Computed values

Within LAK, hexagonal NiSc$_6$Te$_2$ (space group P$\bar{6}$2m) (-2.4% uniaxial deformation along [11$\bar{2}$0]) is found to have an electronic DOS in a window of about ±0.2 eV centered on the Fermi energy of 0.917 states/eV per atom.
Within MACE-MPA-0 (machine-learned potential), trigonal PtFe$_2$MnGe$_2$ (space group P3m1) is found to have a C44 of 20.54 GPa.
rhombohedral Ta$_2$LiRbO$_6$ (space group R32) (at p = 10 GPa) was studied in GGA-PBEsol, where its harmonic average of the effective mass of holes over crystal directions equals 1.557 m_0.
LaF3 (space group Pm-3m) was studied in HSEsol, where its computed lowest direct bandgap equals 8.812 eV. As measured, LaF3 (P-3c1) has a band gap of 10.0 eV (approximate).
orthorhombic Ti$_2$ZrBa$_3$O$_9$ (space group Pmm2) (+1% uniaxial deformation along [001]) was studied in r²SCAN, where its strain energy E$_s$ equals 0.492 meV per atom and its σ (uniaxial, tension positive) equals 1.450 GPa.
orthorhombic Sn$_2$ScAuO$_6$ (space group Pmm2) was studied in GLLB-SC (remark: doubtful), where its harmonic average of the effective mass of holes over crystal directions equals 2.325 m_0.
monoclinic Sc$_2$Si$_2$O$_7$ (space group C2/m) (cell parameters taken from Lu$_2$Si$_2$O$_7$) was studied in GGA-PBE (remark: doubtful), where its harmonic average of the effective mass of holes over crystal directions equals 2.132 m_0.
RuNi (space group P4/mmm) (+3% uniaxial strain along [100]) was studied in LDA, where its electronic DOS in a window of about ±0.2 eV centered on the Fermi energy equals 1.326 states/eV per atom, its average electron speed at the Fermi level equals 3.890 10⁵ m/s, its strain energy E$_s$ equals 8.066 meV per atom and its σ (uniaxial, tension positive) equals 7.396 GPa.
trigonal RuCuAg (space group P3m1) (cell parameters taken from AgCuAl) was studied in LDA (VWN), where its electronic DOS in a window of about ±0.2 eV centered on the Fermi energy equals 1.022 states/eV per atom and its average electron speed at the Fermi level equals 3.541 10⁵ m/s.
GeSi4C (space group P3m1) (+2% biaxial strain in the (0001) plane, other dimensions held) was studied in vdW-DF-cx, where its electronic DOS in a window of about ±0.2 eV centered on the Fermi energy equals 0.112 states/eV per atom.
Zn3P2O8 (space group C2/c) (+2.4% uniaxial strain along [010]) was studied in HSE06@PBE, where its computed lowest direct bandgap equals 5.300 eV.
Within GGA-PBE, monoclinic AlZn (space group Cm) ((001) biaxial strain, ε = -1%) is found to have a unit-cell parameter a of 9.282 Å, a unit cell dimension b of 2.805 Å, a c-axis lattice parameter of 7.977 Å, a calculated density of 4.862 g/cm3, an average nearest-neighbor distance of 2.787 Å and a shortest center-to-vertex distance in the Zn coordination polyhedron of 2.768 Å.
rhombohedral CSi$_3$ (space group R3m) was studied in r²SCAN, where its enthalpy of formation equals 0.27 eV per atom.
Within PET-OMAD-S+D3(BJ) (machine-learned potential), tetragonal Al$_2$GaInSb$_4$ (space group P$\bar{4}$m2) is found to have a Hill shear modulus of 24.79 GPa, a Hill Young's modulus E$_H$ of 64.23 GPa, a C11 of 90.96 GPa, a C12 of 23.54 GPa, a C13 of 41.89 GPa and a C33 of 73.75 GPa.
Within SevenNet-0 (machine-learned potential), TiO2 (space group P3221) is found to have an enthalpy of formation of -3.05 eV per atom. Measurements on TiO2 (phase not stated) find a formation enthalpy of -218 kcal/mol (298 K).
hexagonal In$_6$Ag$_4$K (space group P$\bar{6}$m2) was studied in r²SCAN, where its enthalpy of formation equals -0.12 eV per atom.
Within PET-MAD-S 1.6 (machine-learned potential), trigonal InBNSb (space group P3m1) ((0001) biaxial strain, ε = +1.2%) is found to have a strain energy E$_s$ of 3.477 meV per atom and a mean in-plane stress σ$_∥$ (positive = tensile) of 2.612 GPa.
Within GFN1-xTB (tight binding), w-InN (+1.5% uniaxial deformation along [1$\bar{1}$00]) is found to have an average volume per atom of 17.5 A^3/atom. In experiments on unstrained InN (P63mc), the volume is 15.39 Å³/atom (diffraction).
Within GGA-PBEsol, BaHfZn2 (space group P4/mmm) (+1% uniaxial strain along [110]) is found to have a mean strain normal to the load axis of -0.170 %.
SiO2 (space group P6422) (-1% uniaxial strain along [11-20]) was studied in AM05, where its computed E$_g$ equals 5.80 eV. Experimentally, unstrained SiO2 (phase not stated) has a band gap of 9.0 eV (300 K).
Within r²SCAN, cubic Ni$_3$Nb (space group Pm$\bar{3}$m) (at p = 7.5 GPa) is found to have an average volume per atom of 11.9 A^3/atom. In the lab, Ni3Nb (Pmmn) at ambient pressure shows a volume of 12.44 Å³/atom (diffraction).
Within GGA-PBE, orthorhombic Co$_2$IrMn$_2$Ta (space group Pmma) is found to have a computed E$_{CBM}$ − E$_{VBM}$ over the mesh k-points only (may exceed the true E$_g$, taken as 0 if below 0.1 eV) of 0.00 eV.
Within PET-OMat-S (machine-learned potential), orthorhombic In$_4$CuNi$_6$Pd (space group Pmm2) (remark: without LO-TO splitting) is found to have an ω$_{max}$(Γ) of 269 cm^-1.
tetragonal TiHfS$_4$ (space group I4$_1$/amd) was studied in GGA-PBE, where its effective mass of electrons equals 0.76 m_0.
Within GGA-PBEsol, Li2Co3TaO8 (space group R-3m) is found to have a bulk modulus of 149 GPa.
Within r²SCAN+rVV10, hexagonal Ge2Bi2Te5 (space group P-3m1) (-1.5% biaxial strain in the (0001) plane, other dimensions held) is found to have a computed E$_g$ of 0.65 eV.
chalcopyrite CdSiAs$_2$ (space group I$\bar{4}$2d) was studied in GGA-PBE, where its computed lowest direct bandgap equals 0.383 eV. Experiment gives CdSiAs2 (I-42d) a band gap of 1.55 eV (chalcopyrite).
In2O (space group Pn-3m) was studied in PBEsol+D3(BJ), where its electronic DOS in a window of about ±0.2 eV centered on the Fermi energy equals 0.527 states/eV per atom.
tetragonal MgAgCsSe$_2$ (space group P$\bar{4}$m2) was studied in GGA-PBEsol, where its computed E$_g$ equals 0.45 eV.
In2GaAs3 (space group P3m1) was studied in GGA-PBEsol, where its Hill shear modulus equals 29.76 GPa, its Hill Young's modulus E$_H$ equals 76.38 GPa, its C11 equals 102.3 GPa, its C12 equals 38.58 GPa, its C13 equals 33.03 GPa and its C33 equals 115.2 GPa.
Within GGA-PBE, orthorhombic GaLiO$_2$ (space group Imma) (remark: doubtful: it includes the strain energy of another functional's geometry) is found to have an enthalpy of formation of -1.83 eV per atom.
Within MACE-MPA-0 (machine-learned potential), orthorhombic CeRbOSe (space group Pmm2) is found to have a Hill shear modulus of 10.68 GPa, a Hill Young's modulus E$_H$ of 27.30 GPa, a ν (Hill average) of 0.278, an isotropic aggregate V$_P$ of 2.954 km/s, a v$_t$ (polycrystal) of 1.639 km/s and an elastic Debye temperature θ$_D$ of 168.7 K.